Compound  Symmetry  Method  Remark  Cell volume per atom [Å³ per atom]  experiment
PtCuAl  P-3m1, no. 164  DFT-PBEsol  -  13.5  -
Hf3TiO8  Immm, no. 71  SevenNet-l3i5 (machine-learned potential)  -  12.2  -
FrCuF3  I4/mcm, no. 140  PET-MAD-S 1.6 (machine-learned potential)  -  17.3  -
GaAlSeS  P-3m1, no. 164  r2SCAN+D3(BJ)  -  23.2  -
HfS2Br2  C2/m, no. 12  HSE06+D3  -  26.7  -
WP  P-6m2  r2SCAN-L  -  14.6  WP (Pnma): volume = 14.39 Å³/atom (diffraction)
V2RuSi2  P4/mbm  PET-OMat-S (machine-learned potential)  -  13.3  -
NiPtCu6  P4/mmm, no. 123  EAM (force field)  -  11.6  -
LiAgHgSiSe4  Pc, no. 7  DFT-PBEsol  -  24.4  -
AgSCO3F3  R-3, no. 148  r2SCAN+D3(BJ)  -  13.8  volume = 14.78 Å³/atom (100 K, diffraction)
HfZr2AuN  P4/mmm  vdW-DF-C09  -  17.0  -
LiNbCoAl  F-43m  DFT-HSE06  -  12.7  -
Zn4Ga6Al5In  C2/m, no. 12  DFT-r2SCAN  -  16.8  -
Pt3In  P63/mmc, no. 194  r2SCAN+rVV10  -  16.1  Pt3In (Pm-3m): volume = 15.86 Å³/atom (diffraction)
YRhAu2  I4/mmm  DFT-r2SCAN  -  18.2  -
Ag4Sn  I4/m, no. 87  DFT-r2SCAN  -  18.5  -
LiSc2NbN4  Fmm2, no. 42  MACE-MPA-0 (machine-learned potential)  -  11.1  -
Ca2PtO4  Pbam, no. 55  DFT-PBEsol  -  12.4  -
BiSe2  P-1  HSE06+D3  doubtful  29.6  -
MgLa2SiO6  I4/m  WC  -  11.1  -
AsTe  C2/m, no. 12  r2SCAN+D3(BJ)  -  26.6  -
BaIn2Po4  I422, no. 97  PET-MAD-S 1.6 (machine-learned potential)  -  40.4  -
Cs2KRbHg2Te2  P4222, no. 93  DFT-PBEsol  -  39.6  -
Y3Se2  R-3c, no. 167  PET-OMat-S (machine-learned potential)  -  27.4  -
Y3NiCu2Al3  P-62m, no. 189  PET-OMat-S (machine-learned potential)  -  18.9  -
Lu4Sc2IrO12  P1, no. 1  r2SCAN+D3(BJ)  -  12.2  -
Mn4FePtNi4  P4/m, no. 83  DFT-r2SCAN  -  12.7  -
ZrFe3B2  P6/mmm, no. 191  MS-B86bl  -  10.5  -
YZnAl  P-62m, no. 189  MACE-MPA-0 (machine-learned potential)  -  20.4  -
Ba6ScAl3O12  Amm2, no. 38  DFT-PBEsol  -  15.1  -
Ca2Al2SiGeO8F2  C2, no. 5  DFT-PBEsol  -  11.1  -
Hf2AgPdCu2  I4/mmm, no. 139  WC  -  15.8  -